Simulation summary

Crystal; Space group; Case; Functional; Remark; Result; lab value
Bi2Sb2SeSTe4; Cm, #8; two-dimensional (2D) nanosheet, thickness 1 layer; PBE+D3(BJ); -; formation energy from the elements -0.14 eV per atom; -
zinc-blende GeC; F-43m; -; r2SCAN; -; "polycrystalline shear modulus in the Voigt-Reuss-Hill approximation 159.1 GPa; polycrystalline Young's modulus (Hill) 375.4 GPa; elastic constant C11 344.5 GPa; elastic constant C12 120.8 GPa; elastic constant C44 201.6 GPa; Poisson's ratio (Hill) 0.180"; -
GaSe; P-6m2, #187; two-dimensional (2D) nanosheet, 3 layers thick; PBE0@PBE; -; calculated energy band gap 2.56 eV; GaSe (trilayer, P-6m2): band gap 2.3 eV (few layers, film, 3 layers, scanning tunnelling spectroscopy)
Al2S3 (10-11) surface; R-3c, #167; film thickness 5.0 Å; PBE; -; surface energy per unit area 0.39 J m⁻²; -
In4AlN2Sb3 (11-20) surface; R3m, #160; film thickness 6.2 Å; PBEsol; -; valence band maximum below the vacuum level 4.57 eV; -
HfPt2SeS4Te; Cm, #8; -; r²SCAN+D3(BJ); -; "mass density 7.624 g/cm^3; mean nearest-neighbour distance 2.449 Å; a 18.36 Å; b lattice parameter 3.629 Å; c-axis length 5.914 Å; β (conventional cell) 92.80 degrees"; -
GaAl3P2Sb2; R3m; -; PBE; -; "elastic constant C33 124.8 GPa; elastic constant C44 30.14 GPa"; -
Ga5AlPAs5; Pm, #6; neutral As_Ga center (site 5 of 5), simulation box of 24 atoms; PBE; -; highest spin moment of any atom 0.008 μ_B; -
B2 GaCo (110) surface; -; film thickness 12.2 Å; PBE; -; E_vac − EF 4.82 eV; -
CdSn2Te3; P-3m1; (10-10) surface, 15.5 Å film; PET-OMat-S (machine-learned potential); -; surface energy per unit area 0.20 J m⁻²; -
BiSbTe3; R3m, #160; two-dimensional (2D) nanosheet, thickness 1 layer; HSE06; -; calculated minimum direct band gap 1.340 eV; -
alpha-quartz SiO2; P3221, #154; -; HSEsol; -; calculated minimum direct band gap 7.641 eV; SiO2 (P42/mnm): optical gap 8.75 eV (single crystal, 290 K, optical absorption threshold)
PbSbO2Cl; Cmcm; In substituting for Pb, 1 in 6; HSE06; doubtful; calculated widest DOS gap near the Fermi level EF 1.424 eV; -
Ag3Cr3Se2STe3; Cm, #8; -; PBEsol; -; atomic volume 22.3 Å³/atom; -
GeSiS4; I-4, #82; -; MACE-MPA-0 (machine-learned potential); -; atomic volume 24.3 Å³/atom; -
CdAl2O4; I41/amd, #141; Li_Cd center, on 1 of 4 sublattice sites; RPBE; doubtful; "net μ_spin per cell 0.001 μ_B; highest spin moment of any atom 0.000 μ_B"; -
Sr2ZrTiO6; I4/m, #87; Sc_Ti center, on 1 of 4 sublattice sites; PBE; -; ΔE_sub 1.69 eV; -
alpha-LiFeO2-type LiInO2 (100) surface; -; film thickness 8.7 Å; r2SCAN; -; electron affinity χ 3.24 eV; -
Si2GeC; P-4m2, #115; -; r2SCAN; doubtful: the cell and its end members may not have kept one structure; E_mix (ref. SiGe and SiC, both F-43m) 454.4 meV/atom; -
CaAl2CGe; P3m1, #156; neutral V_Ge center, simulation box of 30 atoms; PBEsol; -; D(E) averaged from about 0.4 eV below to about 0.4 eV above EF 0.265 states/eV per atom; -
Si7Ge; P-43m, #215; -; PET-MAD-S 1.6 (machine-learned potential); -; "maximum zone-centre vibrational frequency of the computational cell 499.0 cm-1; ΔE_mix vs. Fd-3m Ge and Fd-3m Si 0.622 meV/atom"; -
IrPd2NiGe2; P4/nmm, #129; -; PET-OMat-S (machine-learned potential); without LO-TO splitting; highest optical phonon frequency at Γ 276 cm-1; -
YNbO4 (001) surface; P2/c, #13; film thickness 5.3 Å; LDA; -; valence band maximum below the vacuum level 7.41 eV; -
BP; -; slab cut parallel to the (110) plane, approx. thickness 8 Å, Sb instead of the outermost P; PBE+D3; -; calculated energy band gap 0.00 eV; -